Calculated properties

Formula, Symmetry, System, measured, Theory, Remark, Result
Au3Ag2 intermetallic, Immm, "(001) slab, 7.2 Å thick", -, PET-OMAD-S (machine-learned potential), -, surface energy σ 1.21 J m⁻²
ScAl2P3 (scandium aluminum phosphide), P-6m2, "(11-20) slab, 3.6 Å thick", -, PBE, -, computed smallest valence-to-conduction band gap at the same k-point 0.604 eV
In3GaP4 (indium gallium phosphide), P-43m, -, -, PBEsol, -, hole eff. mass (directional harmonic avg.) 0.147 m0; highest phonon frequency at q = 0 for the cell used in the calculation 327.1 1/cm; enthalpy of mixing ΔH_mix from the F-43m end members GaP and InP 16.01 meV atom⁻¹
Mo2ReS3Se3, Cm, "sheet, 1 layer", -, r2SCAN+D3(BJ), -, E_f -0.60 eV per atom
MgZnO2 (magnesium zinc oxide), R3m, "(11-20) slab, 8.2 Å thick", -, PBE, -, electron affinity χ 3.73 eV
Mg2CdO3 (magnesium cadmium oxide), P-3m1, "N substitutional on O (next to 3 Cd and 3 Mg), 1 of 12 replaced", -, LDA, doubtful: it includes the strain energy of another functional's geometry, energy of substitution 5.05 eV
Sc2AlCu intermetallic, P4/mmm, -, -, MACE-MPA-0 (machine-learned potential), -, mean atomic volume 18.2 Å³/atom
alpha-cristobalite SiO2, -, "(100) slab, 10.1 Å thick", -, PBEsol, -, ⟨dNN⟩ 1.585 angstrom; slab thickness between the outermost nuclei 8.899 angstrom; separation of the closest pair of atoms 1.534 angstrom
Sn2SSe3, P2/m, -, -, PBE+D3(BJ), -, E_f -0.40 eV per atom
In2PAs, P3m1, "(11-20) slab, 8.6 Å thick", -, PBE, -, electron affinity χ 4.02 eV
ZrTiO4 (zirconium titanium oxide), C2/m, "(100) slab, 6.1 Å thick", -, revPBE, -, ionization energy 7.49 eV
GaAl2BAs4, Cm, "neutral Al vacancy (site 1 of 2), 32-site supercell, all Δμ = 0 relative to the elemental phases", -, LDA, doubtful: it includes the strain energy of another functional's geometry, formation energy 2.83 eV
cinnabar-type HgSe, P3_121, -, HgSe (F-43m): volume 28.15 Å³/atom (diffraction), PBEsol, -, mean atomic volume 25.4 Å³/atom
NaCl-type ScS, -, "(001) slab, 10.3 Å thick", -, r²SCAN, doubtful: it includes the strain energy of another functional's geometry, surface energy σ 0.59 J m⁻²
TiO2-B, -, "(001) slab, 18.8 Å thick", "TiO2 (rutile, P42/mnm): mean surface energy 2.2 J/m² (anhydrous surface)", PBE, doubtful: it includes the strain energy of another functional's geometry, surface energy σ 0.36 J m⁻²
Hf2ZrSTeSe4, Cm, -, -, r2SCAN+rVV10, doubtful: it includes the strain energy of another functional's geometry, E_f -1.52 eV per atom